Calculated properties

With RPBE+D3, we obtain for AuSbTe2 (R-3m, No. 166) a DOS at E_F of 0.367 states/eV per atom.

With DFT-PBEsol, we obtain for Al5Co2MnPtNi (Pm) (on the lattice of Fe5Co2MnPtNi) a near-E_F spin polarization of -11.21 % and a max. atomic spin moment m_s of 1.124 μ_B.

Calculations on ordered W0.5Mo0.5 (Cmme, No. 67) (under biaxial strain of +1.6% in the (001) plane, other dimensions fixed) with DFT-PBEsol yield a lowest zone-center optical phonon frequency (negative if imaginary) of 101.8 cm⁻¹.

With DFT (LDA), we obtain for BiAlS3 (R3c, No. 161) (external pressure of 1.5 GPa) a volume of 20 Å³/atom.

With DFT-PBE, we obtain for W2Ta (Fmmm, No. 69) (fixed W2Mo cell) a nearest-neighbor distance averaged over all atoms of 2.721 angstrom and an average Ta-site bond length (8 nearest neighbors) of 2.764 angstrom.

Calculations on CaSrSn2O6 (P4/mmm, No. 123) with DFT-PBEsol yield an electron effective mass of 0.21 m0.

When CoNbO4 (C2/m) at ambient pressure is measured, the volume is 11.76 Å³/atom (diffraction). Calculations on CoNbO4 (Cmmm, No. 65) (external pressure of 15 GPa) with DFT-PBEsol yield a volume of 10 Å³/atom.

Calculations on Fe2PtPd (P4/mmm) with DFT-PBE yield a heat of formation of -0.1 eV/atom.

In experiments on unstrained SrCaSi (Pnma), the volume is 30.63 Å³/atom (diffraction). With DFT-r2SCAN, we obtain for SrCaSi (Pnma, No. 62) ((001) plane strained biaxially by +1%) a volume of 31 Å³/atom.

In experiments on MoS2 (P63/mmc), the electron mass is 0.85 m_e (approximate, electron-doped surface layer, density of order 1e13 cm-2, ARPES). Calculations on rhombohedral MoS2 ([0001], [11-20] shear strain component = +2.25%) with GLLB-SC (remark: doubtful: the result may have an error that comes from the set-up or the analysis) yield an electron effective mass of 0.62 m0.

With CHGNet 0.3.0 (machine-learned potential), we obtain for Y4Sc2InGaN8 (Cm) (-3.6% biaxial strain in the (001) plane) a ΔE vs. the undeformed cell of 27.29 meV atom⁻¹ and an avg. in-plane stress (+ = tension) of -9.707 GPa.

With PBE+D3(BJ), we obtain for MoReS4 (P-6m2) a volume of 17 Å³/atom.